Calculated properties

| Crystal | Symmetry | Case | Functional | Remark | Result | measured |
|---|---|---|---|---|---|---|
| tetragonal LaPt2Zn4 | P42/mnm, #136 | (301) slab | r2SCAN | - | work function φ 3.58 eV | - |
| orthorhombic In4Te3 | Pnnm, #58 | - | HSE06 | - | calculated bandgap 0.62 eV | band gap = 0.46 eV |
| Tl2Mg(CO3)2 | R-3 | - | r2SCAN+rVV10 | - | crystal density 5.85 g cm⁻³; energy above the convex hull of competing phases 4 meV atom⁻¹; energy of cohesion 5.25 eV per atom | - |
| monoclinic Hf2CuGe2 | C2/m, #12 | (100) slab | r2SCAN | - | work function φ 4.10 eV | - |
| rhombohedral BiSbTeSe2 | R3m, #160 | - | HSE06+D3 | - | volume per atom 27.8 Å³ per atom | - |
| orthorhombic BaSrPb2O6 | Pmc21, #26 | - | r2SCAN+rVV10 | - | ΔE_f -1.99 eV per atom | - |
| triclinic Na2UW2O10 | P-1, #2 | - | r2SCAN | - | crystal density 6.60 g cm⁻³; energy above the convex hull of competing phases -16 meV atom⁻¹; energy of cohesion 6.08 eV per atom | - |
| Mn10Pb3Sn3 | P-62m | (10-11) surface | r2SCAN | perhaps lowered by a distortion | surface energy per unit area 0.60 J m⁻² | - |
| orthorhombic RbGdHgSe3 | Cmcm, #63 | - | HSE06 | - | calculated minimum direct band gap 2.22 eV; calculated electronic band gap E_g with SOC included 2.13 eV | - |
| Ag8BiGa7Te8S8 | P1 | - | HSEsol | - | ΔE_f -0.43 eV per atom | - |
| tetragonal PaCu2Ga2 | I4/mmm, #139 | - | r2SCAN | - | magnetization M 0.00 μ_B/atom | - |
| tetragonal La4Ni2Ru | I-42d, #122 | - | r2SCAN | - | volume per atom 25.2 Å³ per atom | - |
| rhombohedral ordered Hf0.5Ti0.5N | R-3m, #166 | - | PBEsol | - | magnetization M 0.00 μ_B/atom | - |
| Na3Ca2BiO6 | Fddd | - | r2SCAN | - | incompressibility 82 GPa | - |
| orthorhombic V5Si4 | Pnma, #62 | (101) slab | r2SCAN | - | work function φ 4.33 eV | - |
| tetragonal InO | I4/mmm, #139 | - | HSE06 | - | magnetization M 0.00 μ_B/atom | - |
| cubic Pt7Sb | Fm-3m, #225 | - | r2SCAN | - | crystal density 19.40 g cm⁻³; energy above the convex hull of competing phases 34 meV atom⁻¹; energy of cohesion 5.39 eV per atom; DOS at E_F 1.17 per eV per atom | - |
| hexagonal Tb2NiAs2 | P63/mmc, #194 | - | r2SCAN | 4f moments left out | magnetization M 0.00 μ_B/atom | - |
| ZnWN2 | P63mc | - | r2SCAN+rVV10 | - | incompressibility 275 GPa | - |
| Sc8CoNi2 | C2/m | - | r2SCAN | - | volume per atom 19.4 Å³ per atom | - |
| SrGeTeO6 | P312 | - | HSE06 | - | calculated minimum direct band gap 5.32 eV; calculated electronic band gap E_g with SOC included 5.14 eV | - |
| tetragonal ordered ZnTe0.2S0.8 | I-4m2, #119 | - | r2SCAN+rVV10 | - | modulus of elasticity in shear 32 GPa; Young's modulus of elasticity 85 GPa | - |
| tetragonal HfIn | P4/mmm, #123 | (101) slab, sites: 1 | RPA, on RPBE's structures | - | hydrogen adsorption energy in the random phase approximation -0.69 eV; OH adsorption energy (RPA) -1.77 eV; atomic hydrogen adsorption energy minus OH adsorption energy within the random-phase approximation (RPA) 1.08 eV | - |
| orthorhombic Ga2AlN3 | Imm2, #44 | - | HSE06 | - | HSE06 conduction-band complexity factor 1; m_e* (HSE06, lightest direction) 0.24 m₀; largest principal electron effective mass (HSE06) 0.25 m₀; smallest HSE06 direct gap between the first and second conduction bands near the band edge 2.95 eV; assured HSE06 conduction-band complexity factor 1; assured electron density-of-states effective mass (HSE06) 0.24 m₀ | - |